Q: What does r2SCAN give for CaPbCdO₂Cl₂ (space group Cm)?
A: The average distance between Cl and its 3 nearest neighbours is 2.907 Å.

Task: estimate the PET-MAD-S 1.6 (machine-learned potential) result for AgInSn₂ (space group P4/mmm).
Answer: V/N 24.0 A^3/atom

Task: estimate the HSE06 result for Zn₂GaAl (space group C2/m).
Answer: enthalpy of formation 0.04 eV/atom

Q: What does PBEsol give for InGaB₂N₄ (space group R3m)?
A: The enthalpy of formation is -0.23 eV/atom.

Q: What does HSE06 give for CaHN (space group Pnma)?
A: The calculated band gap is 3.43 eV.

Q: What does r2SCAN give for BiTeF (space group P6₃mc)?
A: The V/N is 27.9 A^3/atom.

Q: What does DD-PBE0 give for Cs₄InF₅ (space group I4)?
A: The calculated band gap is 6.11 eV.

Task: estimate the PET-OMAD-S (machine-learned potential) result for Pt₂CdCu (space group P4mm).
Answer: arithmetic mean of the Voigt and Reuss shear moduli 55.51 GPa, E_Hill 150.0 GPa, elastic constant C11 254.0 GPa, elastic constant C12 112.0 GPa, elastic constant C13 146.9 GPa and elastic constant C33 199.1 GPa

Q: What does HSE06 give for In₂AlAs₂Sb (space group Cm)?
A: The calculated Eg (direct) is 0.779 eV.

Q: What does r2SCAN give for YAu₅ (space group F-43m) (remark: without LO-TO splitting)?
A: The maximum zone-center phonon frequency (no LO-TO splitting) is 227 cm^-1.

Task: estimate the r2SCAN result for Sn₂ZnO₃ (space group P2₁/m).
Answer: V/N 17.8 A^3/atom

Q: What does rVV10 give for InSiTe₃ (space group P-31m) ((0001) in-plane biaxial strain of +2.4%, no out-of-plane cell relaxation) (remark: without LO-TO splitting)?
A: The maximum zone-center phonon frequency (no LO-TO splitting) is 449 cm^-1.

Task: estimate the vdW-DF2 result for NiAs-type BaO (space group P63/mmc) (-1% biaxial strain in the (10-10) plane).
Answer: calculated Eg (direct) 2.551 eV
Measurements on unstrained BaO (NaCl type, Fm-3m) find a smallest direct gap of 3.98 eV (single crystal, 2 K, direct gap at X point).

Task: estimate the PBEsol result for Cs₂SrZnBr₆ (space group Fm-3m).
Answer: enthalpy of formation -1.74 eV/atom

Q: What does LDA give for LaOBr (space group P4/nmm)?
A: The average ε∞ is 4.734, the n_avg (long-wavelength limit, mean over directions) is 2.176 and the birefringence Δn (ne − no) is -0.072.
In experiments on LaOBr (tetragonal, P4/nmm), the refractive index is 2 (Tb- or Tm-doped phosphor).

Task: estimate the r2SCAN result for GaGe₃C₃N (space group Pm) (remark: without LO-TO splitting).
Answer: maximum zone-center phonon frequency (no LO-TO splitting) 784 cm^-1

Task: estimate the r2SCAN result for Au₃VSe₄ (space group P-43m).
Answer: V/N 27.2 A^3/atom

Task: estimate the Stillinger-Weber (force field) result for Hg4S2SeTe (space group Cm).
Answer: V/N 27.8 A^3/atom

Task: estimate the r2SCAN result for SnGe₂SiS₈ (space group P-4).
Answer: K0 23 GPa

Task: estimate the HSE06 result for CdAgRhH₆ (space group F-43m).
Answer: calculated Eg (direct) 4.029 eV

Task: estimate the r2SCAN+rVV10 result for Pb4Hg2Se4TeS (space group Cm) (remark: doubtful: the gap is so narrow that the bands may be crossed or inverted).
Answer: calculated band gap 0.07 eV

Task: estimate the MACE-MPA-0 (machine-learned potential) result for BiTaO₄ (space group I4₁/a).
Answer: V/N 13.6 A^3/atom
Measurements on BiTaO4 (Pnna) find a volume of 13.72 Å³/atom (diffraction).

Q: What does HSE06 give for Cs₂NbF₄ (space group I4/mmm) (using the Cs₂VF₄ cell parameters) (remark: doubtful: the run may have ended in a false, metastable or unconverged electronic or spin state)?
A: The maximum phonon frequency at Γ (simulation cell) is 1287 cm^-1.

Task: estimate the HSE06 result for In2GaAlSb4 (space group Amm2).
Answer: maximum phonon frequency at Γ (simulation cell) 307.2 cm^-1 and mixing enthalpy with respect to Amm2 In₃AlSb₄ and Amm2 Ga₃AlSb₄ 6.059 meV per atom